Calculated properties

Formula	Symmetry	System	experimental value	Theory	Compression modulus [GPa]
tin monoxide (SnO)	Fm3̄m	-	SnO (P4/nmm): bulk modulus = 35 GPa (powder, energy-dispersive X-ray diffraction under pressure)	GGA-PBEsol	106
ordered ZnS₀.₆Se₀.₄	I4̄m2	-	-	GGA-PBEsol	73
HfSn₃S₂Se₆	P3m1	-	-	PBE+D3(BJ)	35
R8 silicon	R3̄	-	bulk modulus = 108 GPa (Si-XII (r8), pressure derivative fixed at 5, compression)	SCC-DFTB (tight binding)	100
Mg3ZnSe4	Pm-3m	-	-	GGA-PBEsol	69
ZrMoN₂	P3̄m1	-	-	PET-OMat-S (machine-learned potential)	258
ordered Sn₀.₁₂₅Si₀.₈₇₅	P4̄3m	on the lattice of Si7Ge	-	LDA	111
RhNi2Al3	P-3m1	-	-	SevenNet-l3i5 (machine-learned potential)	165
NiCd₃	Pm3̄m	-	-	GGA-PBE	98
Al₂NP	Pmn2₁	-	-	PET-OMat-S (machine-learned potential)	110
NaScW₂O₈	I4̄	-	-	PET-MAD-S 1.6 (machine-learned potential)	98
ordered Sc₀.₇₅Ga₀.₂₅N	Pmmm	-	-	GGA-PBEsol	213